First-principles data

Within HSE06, antifluorite dicalcium silicide is found to have a calculated bandgap of 1.02 eV. When Ca2Si (Pnma) is measured, the band gap is 0.9 eV (298 K, from conductivity slope or optical absorption edge, not stated which). Within r²SCAN+rVV10, magnesium nitride (Ia-3) (non-spin-polarized) is found to have a calculated bandgap of 2.20 eV. When Mg3N2 (anti-bixbyite, Ia-3) is measured, the band gap is 2.8 eV. ScSbO4 (P2/c) was studied in HSE06, where its calculated bandgap equals 4.76 eV. Hf2Ta2NbC5 (R3m) was studied in r²SCAN, where its calculated bandgap equals 0.00 eV. Within r²SCANh, Ba15CaSn8O32 (Cm) is found to have a calculated bandgap of 4.39 eV. TaNb8Mo7O32 (Fmmm) was studied in r²SCAN+U, where its calculated bandgap equals 0.00 eV. Within HSE06, Ge6SiO8 (P63mc) is found to have a calculated bandgap of 3.68 eV. BaSr3Bi2O (I4mm) was studied in r²SCAN, where its calculated bandgap equals 1.10 eV. Within GW (G0W0@r²SCAN), SrP (P-62m) (start: r²SCAN) is found to have a calculated bandgap of 1.53 eV. Hf4Fe4Ge7 (I4/mmm) was studied in r²SCAN, where its calculated bandgap equals 0.00 eV. BaPb3O4 (P-3m1) was studied in HSE06, where its calculated bandgap equals 2.39 eV. barium arsenate (R-3m) was studied in HSE06, where its calculated bandgap equals 6.28 eV. Ba8Sr23NiO32 (Pmmm) was studied in r²SCAN, where its calculated bandgap equals 1.40 eV. BaGe(AsO4)2 (C2/m) was studied in HSE06, where its calculated bandgap equals 5.09 eV. spinel MgRh2O4 (Fd-3m) was studied in DD-r²SCANH with spin-orbit coupling, where its calculated bandgap equals 3.30 eV. lithium zinc silicate (Pmn2_1) was studied in HSE06, where its calculated bandgap equals 5.84 eV. Cd4TeS3 (P-43m) was studied in HSE06, where its calculated bandgap equals 1.64 eV. Within HSE06, Ca2AsO3N (Pnma) is found to have a calculated bandgap of 4.33 eV. potassium trivanadate (P2_1/m) was studied in HSE06, where its calculated bandgap equals 3.46 eV. In the lab, it shows a band gap of 1.91 eV (powder, diffuse reflectance). LaBi7Zn16V8O48 (P1) was studied in HSE06, where its calculated bandgap equals 4.08 eV. Zr2Ir3Si5 (Ibam) was studied in r²SCAN, where its calculated bandgap equals 0.00 eV. Ta11NiSi24 (C2) was studied in r²SCAN, where its calculated bandgap equals 0.00 eV. Within r²SCAN+rVV10, Sr2VN3 (C2/c) is found to have a calculated bandgap of 1.91 eV. Na6Si2Se7 (C2/c) was studied in HSE06, where its calculated bandgap equals 3.28 eV.